Computed values

Compound, Symmetry, System, lab value, Method, Remark, Result
SrRhIrGe2, I-4m2, "neutral V_Rh center, 25-atom supercell, elemental reference states", -, PBEsol, -, formation enthalpy 1.7 eV
Ag2HgSnSe2Te2, Fmm2, "In_Sn center, 1/4 substitution", -, r2SCAN, -, density of states within about 0.4 eV of the Fermi energy 0.238 states/eV per atom
CaHgI2, R-3m, "(11-20) surface plane, t_film = 19.7 Å", -, r2SCAN, -, ionization potential (IP) 5.7 eV
Sc5SbBi4, Immm, -, -, r2SCAN, -, a-axis lattice constant 4.230 Å; cell parameter along the b axis 5.985 Å; lattice constant c 21.17 Å
Pb2CdSe2Te, Immm, "(010) surface plane, t_film = 6.1 Å", -, r2SCAN, -, ionization potential (IP) 4.7 eV
NaMnCl3 (sodium manganese trichloride), R-3, "neutral V_Cl center, supercell of 30 atoms", -, rSCAN, -, M_tot per cell 29 μB; maximum local spin moment 4.489 μB
MgHf5N6, C2/m, "(010) surface plane, t_film = 9.5 Å", -, PET-OMAD-S (machine-learned potential), -, surface energy γ 3.1 J/m2
K2TlBr3, Immm, "(001) surface, 7.0 Å film", -, r2SCAN, -, surface energy γ 0.3 J/m2
SrHgO2, R-3m, -, SrHgO2 (P3221): volume 20.14 Å³/atom (diffraction), PBEsol, -, average volume per atom 20 Å³ per atom
Ba3NiN2O, P4/mmm, "P_O center, 1/4 substitution", -, r2SCAN, doubtful, energy of substitution 4.4 eV
YRuRh2C, P4/mmm, "neutral V_Rh center, 30-atom supercell, elemental reference states", -, r2SCAN, -, formation enthalpy 1.0 eV
Mg3La3PdAu2, P-62m, "(10-10) surface plane, t_film = 20.1 Å", -, r2SCAN, -, average nearest-neighbor distance 2.938 Å; film thickness measured between the outermost atomic centers 18.83 Å; shortest interatomic distance 2.725 Å
Zr3TiS8, R-3m, "sheet, thickness of 2 layers", -, HSE06+D3, -, theoretical direct band gap 1.435 eV
WCr, Imma, "(001) surface plane, t_film = 4.3 Å", -, HISS+SOC, -, theoretical band gap 0.0 eV
ZrCoNi5Si6, Cmm2, -, -, LDA, doubtful: it includes the strain energy of another functional's geometry, ΔH_mix relative to ZrCo6Si6 (P6/mmm) and ZrNi6Si6 (P6/mmm) 2.112 meV/atom
Sc3Sb2Te, P63/mmc, "neutral Te interstitial, 48-atom cell, from the pure elements", -, r2SCAN, -, formation enthalpy 4.1 eV